At the DFT (PBEsol) level, HfSi in Cmcm shows a N(E) within ~0.2 eV of E_F of 0.251 states/eV per atom.
At the optB88-vdW level, Sr4PdPt3As4 in C2 shows a N(E) within ~0.4 eV of E_F of 0.423 states/eV per atom.
According to rSCAN, Pb2CdSnS4 in R-3m has a calculated E_g of 0.63 eV.
According to DFT (PBEsol), BaSr4Ca in P4/mmm has a lowest zone-center optical phonon frequency (negative if imaginary) of 50.61 cm-1.
According to GW (G0W0 from r²SCAN), CdSiO3 in Ibam has a calculated E_g of 4.84 eV. As measured, CdSiO3 (P21/c) has a band gap of 5.1 eV (powder, 10 K, synchrotron UV-VUV luminescence excitation edge).
According to PET-MAD-S 1.6 (machine-learned potential), CaRh3GaGe in P-6m2 has a lowest zone-center optical phonon frequency (negative if imaginary) of 78.41 cm-1.
According to HSE12s, ZrIrLiAl in F-43m (remark: without LO-TO splitting) has an ω_max(Γ) of 433 cm-1.
At the vdW-DF3-opt1 level, Rb2YGaBr6 in R-3 shows an atomic volume of 34.9 Å³/atom.
At the DFT (r2SCAN) level, HfNbTa2Ge2 in Cmcm (at 10 GPa) shows a longest Hf–X distance (X = first-shell neighbor) of 2.721 Å and a relative volume change of -4.999 %.
According to DFT (r2SCAN), BaMgTe2 in R3m (remark: without LO-TO splitting) has an ω_max(Γ) of 219 cm-1.
At the DFT (PBEsol) level, Nb2GaP in R-3m shows a Debye characteristic temperature from elastic data of 390.0 K.
According to hybrid DFT (HSE06), Cd3Zn5S5Se3 in P3m1 (at the lattice parameters of Mg3Zn5S5Se3) has a calculated minimum vertical band gap of 2.276 eV.
At the PET-OMAD-S (machine-learned potential) level, Al2B3P4Sb in R3m (at the lattice parameters of Al2B3P4As) (remark: without LO-TO splitting) shows an ω_max(Γ) of 789 cm-1.
According to BEEF-vdW, V2AlC MAX phase in P6_3/mmc has a formation energy per atom of -0.54 eV/atom. As measured, it has a formation enthalpy of -188 kJ/mol (give or take 0.037, at 298 K, from a reaction's equilibrium temperature).
At the SevenNet-l3i5 (machine-learned potential) level, Ir2Ru in Immm shows a lowest zone-center optical phonon frequency (negative if imaginary) of 100.3 cm-1.
According to DFT (PBEsol), SrSbAsO6 in P312 (remark: doubtful) has a hole effective mass (harmonic mean over directions) of 4.157 mₑ.
According to HSE06+D3, PtO2 in P-3m1 (on the lattice of NiO2) (remark: without LO-TO splitting) has an ω_max(Γ) of 667 cm-1. As measured, unstrained PtO2 (α, P-3m1) has a highest zone-centre phonon of 560 cm⁻¹ (Eg, highest of Raman-active modes only, Raman scattering).
According to rigid-ion Morse (force field), BaSr2Ca2O5 in C2/m has an atomic volume of 16.2 Å³/atom.
At the EAM (force field) level, Ta3Ag in Pm-3n shows an atomic volume of 18.7 Å³/atom.
According to hybrid DFT (HSE06), HfReSi in P-62m has a N(E) within ~0.2 eV of E_F of 0.211 states/eV per atom.
According to DFT (r2SCAN), Cu2GaAlS3Se in P1 has a formation energy per atom of -0.81 eV/atom.
According to hybrid DFT (HSE06), In2C3N6 in C2/m has an atomic volume of 11.7 Å³/atom.
At the hybrid DFT (HSE06) level, Y2GaSi2 in C2/m shows a calculated E_g of 0.00 eV.
According to TPSS, CoRuAg in I4mm has a magnetic moment per atom of 0.43 μB/atom.
At the MACE-MPA-0 (machine-learned potential) level, Ba2AsI in R3m shows a Hill-averaged shear modulus G_H of 12.19 GPa, a Hill Young's modulus E_H of 29.62 GPa, a c11 of 37.12 GPa, a c12 of 11.91 GPa, a c13 of 5.94 GPa and a c33 of 34.54 GPa.
At the SevenNet-0 (machine-learned potential) level, YSc2In3Se6 in C2/m shows an atomic volume of 27.1 Å³/atom.
According to PET-OMAD-S (machine-learned potential), Na2ZnSiS4 in I-4 has a bulk modulus B of 36 GPa.
At the DFT (PBEsol) level, Sr2YScAg2Se6 in Cm (remark: without LO-TO splitting) shows an ω_max(Γ) of 238 cm-1.
According to MACE-MPA-0 (machine-learned potential), Cd2In2O5 in R3m (remark: without LO-TO splitting) has an ω_max(Γ) of 545 cm-1.
According to DFT (LDA), NbIrCuAl in F-43m has a N(E) within ~0.2 eV of E_F of 0.255 states/eV per atom and an average band velocity magnitude at E_F of 1.833 10⁵ m/s.
At the DFT (PBEsol) level, TiCoGe2Si2 in R3m shows a bulk resistivity at room temperature of 25.5 micro-ohm cm.
According to BEEF-vdW, CsZnAs in P4/nmm has a Hill-averaged shear modulus G_H of 11.91 GPa, a Hill Young's modulus E_H of 28.71 GPa, a c11 of 44.12 GPa, a c12 of 11.43 GPa, a c13 of 9.40 GPa and a c33 of 15.81 GPa.